Within DFT (r2SCAN), monoclinic CmTiO$_{3}$Cl (C2/m) is found to have a volume of 16 Å³/atom.
tetragonal CaAcCr$_{2}$O$_{8}$ (I$\bar{4}$m2) was studied in r2SCAN+U, where its volume equals 15 Å³/atom.
Within DFT (r2SCAN), Ca3Ni2Zn7 (R-3m) is found to have a volume of 17 Å³/atom.
tetragonal LaCeCd$_{2}$As$_{2}$O$_{2}$ (P4mm) was studied in DFT (r2SCAN), where its volume equals 20 Å³/atom.
Within r2SCAN+rVV10, Cs2MgPo2 (Ibam) is found to have a volume of 47 Å³/atom.
Within DFT (r2SCAN), orthorhombic Tm$_{2}$Co$_{2}$Al (Immm) is found to have a volume of 18 Å³/atom.
Tl2BaP4O12 (I-4) was studied in DFT (r2SCAN), where its volume equals 16 Å³/atom.
Within DFT (r2SCAN), NaBa3Eu3Si6O20 (Ama2) is found to have a volume of 15 Å³/atom. Measurements on it find a volume of 14.87 Å³/atom (293 K, diffraction).
monoclinic ordered Rb$_{1.5}$K$_{0.5}$TlI$_{3}$ (C2/m) was studied in r2SCAN+rVV10, where its volume equals 45 Å³/atom.
ScZrIn6 (P4/mmm) was studied in DFT (r2SCAN), where its volume equals 22 Å³/atom.
Within DFT (r2SCAN), orthorhombic Y$_{2}$ZrCo$_{2}$ (Immm) is found to have a volume of 21 Å³/atom.
Cs3Ge2BO7 (C2/c) was studied in DFT (r2SCAN), where its volume equals 18 Å³/atom.
tetragonal PrNdZn$_{2}$Sb$_{2}$O$_{2}$ (P4mm) was studied in DFT (r2SCAN), where its volume equals 21 Å³/atom.
Within DFT (r2SCAN), monoclinic Ba$_{8}$PtAu$_{2}$Zn (P2/m) is found to have a volume of 49 Å³/atom.
Within DFT (r2SCAN), cubic KPF$_{6}$ (Fm$\bar{3}$m) is found to have a volume of 19 Å³/atom. In the lab, KPF6 (Pa-3) shows a volume of 14.32 Å³/atom (diffraction).
Within DFT (r2SCAN), orthorhombic TaV (Cmcm) is found to have a volume of 16 Å³/atom.
tetragonal ZrCoRuSi$_{2}$ (I$\bar{4}$m2) was studied in DFT (r2SCAN), where its volume equals 14 Å³/atom.
Within r2SCAN+rVV10, monoclinic PdSO$_{3}$ (P2$_{1}$/m) is found to have a volume of 14 Å³/atom.
Within DFT (r2SCAN), monoclinic Fe$_{5}$Rh (C2/m) is found to have a volume of 12 Å³/atom.
Rb2TiSeS2 (Cmcm) was studied in r2SCAN+rVV10, where its volume equals 29 Å³/atom.
trigonal Ba$_{3}$AgTe$_{2}$O$_{9}$ (P$\bar{3}$m1) was studied in DFT (r2SCAN), where its volume equals 15 Å³/atom.
cubic Pd$_{4}$Al (P2$_{1}$3) was studied in DFT (r2SCAN), where its volume equals 15 Å³/atom.
triclinic HgGaCl$_{4}$ (P$\bar{1}$) was studied in r2SCAN+rVV10, where its volume equals 26 Å³/atom.
triclinic La$_{10}$Re$_{2}$Br$_{15}$ (P$\bar{1}$) was studied in r2SCAN+rVV10, where its volume equals 36 Å³/atom.